DFT results

Compound  Space group  Functional  Remark  Result  experimental value
Cl4 Cr2 O2 Zn1  P21/c  r²SCAN+rVV10  the magnetic order is undecided  site magnetic moment (max.) 2.41 μB; saturation magnetic polarisation Js 0.42 T; E(lowest non-FM order) − E(FM) 0.0 meV per magnetic atom  -
Fe2 Li3 O6 Sn1  P-1  r²SCAN+U  -  site magnetic moment (max.) 3.73 μB; saturation magnetic polarisation Js 0.00 T; E(lowest non-FM order) − E(FM) -2 meV per magnetic atom  -
Mn1 Ni3  I4/mmm  r²SCAN  -  site magnetic moment (max.) 3.51 μB; saturation magnetic polarisation Js 1.46 T; spin polarization ratio at the Fermi energy (absolute value) 65 %  Mn1 Ni3 (Cu3Au type, ordered, Pm-3m): ordered moment = 3.18 μB (for Mn, 298 K, neutron diffraction); Mn1 Ni3 (Pm-3m): saturation magnetisation = 1.13 T (aged for maximum atomic ordering, approximate value)
Cr1 Nb1 O6 V1  P42nm  r²SCAN  -  site magnetic moment (max.) 2.34 μB; saturation magnetic polarisation Js 0.50 T; E(lowest non-FM order) − E(FM) 13 meV per magnetic atom  -
quadruple perovskite Cu3Mn4ThO12  -  r²SCAN+U  -  site magnetic moment (max.) 3.12 μB; saturation magnetic polarisation Js 0.64 T; spin polarization ratio at the Fermi energy (absolute value) 100 %; E(lowest non-FM order) − E(FM) -56 meV per magnetic atom  saturation moment per atom = 0.47 μB (perovskite-like, powder, neutron diffraction)
nickel selenite (NiSeO3)  Pnma  PBE  -  site magnetic moment (max.) 1.50 μB; saturation magnetic polarisation Js 0.00 T; E(lowest non-FM order) − E(FM) -67 meV per magnetic atom  ordered moment = 2.11 μB (for Ni, 2.3 K, neutron powder diffraction)
Mg2MnO4  Imma  r²SCAN  -  site magnetic moment (max.) 2.52 μB; saturation magnetic polarisation Js 0.00 T; E(lowest non-FM order) − E(FM) -3 meV per magnetic atom  -
Th3Fe4Si4  I4/mmm  r²SCAN  -  site magnetic moment (max.) 1.28 μB; saturation magnetic polarisation Js 0.00 T; spin polarization ratio at the Fermi energy (absolute value) 0.0 %  -
Li1 O6 Os1 W1  R3  HSE06  -  site magnetic moment (max.) 1.27 μB; saturation magnetic polarisation Js 0.00 T; E(lowest non-FM order) − E(FM) -120 meV per magnetic atom  -
Cs1 Pb1  Pm-3m  PBE  -  site magnetic moment (max.) 1.81 μB; saturation magnetic polarisation Js 0.27 T  -
Cs2AgMoCl6  R3  r²SCAN+U+rVV10  the magnetic order is undecided  site magnetic moment (max.) 2.15 μB; saturation magnetic polarisation Js 0.04 T; E(lowest non-FM order) − E(FM) -36 meV per magnetic atom  -
B2 Cr1 W1  Amm2  r²SCAN  -  site magnetic moment (max.) 1.53 μB; saturation magnetic polarisation Js 0.00 T; spin polarization ratio at the Fermi energy (absolute value) 0.0 %; E(lowest non-FM order) − E(FM) -65 meV per magnetic atom  -
Fe1 O4 Rb3  I-42m  PBE  -  site magnetic moment (max.) 1.94 μB; saturation magnetic polarisation Js 0.00 T; E(lowest non-FM order) − E(FM) -5 meV per magnetic atom  -
As1 Mn1 V1  F-43m  r²SCAN  -  site magnetic moment (max.) 2.81 μB; saturation magnetic polarisation Js 0.24 T; spin polarization ratio at the Fermi energy (absolute value) 79 %  -
Gd1 Pt1 Si1  Pnma  r²SCAN  -  site magnetic moment (max.) 7.06 μB; saturation magnetic polarisation Js 0.00 T; spin polarization ratio at the Fermi energy (absolute value) 0.0 %; E(lowest non-FM order) − E(FM) -7 meV per magnetic atom  -
Ag3 Co2 F7  P1  r²SCAN+U  -  site magnetic moment (max.) 2.62 μB; saturation magnetic polarisation Js 0.00 T; E(lowest non-FM order) − E(FM) -4 meV per magnetic atom  -
Br2 Cl2 Mn1 Rb1  R-3  PBE  -  site magnetic moment (max.) 3.50 μB; saturation magnetic polarisation Js 0.24 T; E(lowest non-FM order) − E(FM) 17 meV per magnetic atom  -
Pr6Ni4O13  Amm2  r²SCAN+U  4f moments left out  site magnetic moment (max.) 1.60 μB; saturation magnetic polarisation Js 0.00 T; E(lowest non-FM order) − E(FM) -111.4 meV per magnetic atom  -
Cr1 O6 Rb3 Sc2  R-3m  r²SCAN  the magnetic order is undecided  site magnetic moment (max.) 2.55 μB; saturation magnetic polarisation Js 0.21 T; E(lowest non-FM order) − E(FM) 0.0 meV per magnetic atom  -
EuCO3  Pmmn  r²SCAN  -  site magnetic moment (max.) 6.80 μB; saturation magnetic polarisation Js 1.42 T; E(lowest non-FM order) − E(FM) 2 meV per magnetic atom  -
Pd2 Pt13 Th3 U2  C2/m  r²SCAN+rVV10  -  site magnetic moment (max.) 1.76 μB; saturation magnetic polarisation Js 0.00 T; spin polarization ratio at the Fermi energy (absolute value) 0.0 %; E(lowest non-FM order) − E(FM) -17 meV per magnetic atom  -
Cl6 Mo1 Sn1  P2  r²SCAN+U+rVV10  -  site magnetic moment (max.) 2.06 μB; saturation magnetic polarisation Js 0.00 T; E(lowest non-FM order) − E(FM) -7.6 meV per magnetic atom  -
Ga3 Li2 Mn1 Ni4  R-3m  r²SCAN  -  site magnetic moment (max.) 3.66 μB; saturation magnetic polarisation Js 0.48 T; spin polarization ratio at the Fermi energy (absolute value) 1 %; E(lowest non-FM order) − E(FM) 29.9 meV per magnetic atom  -
Co1 Fe2 Ir1  Imm2  r²SCAN+rVV10  -  site magnetic moment (max.) 3.12 μB; spin polarization ratio at the Fermi energy (absolute value) 40 %  -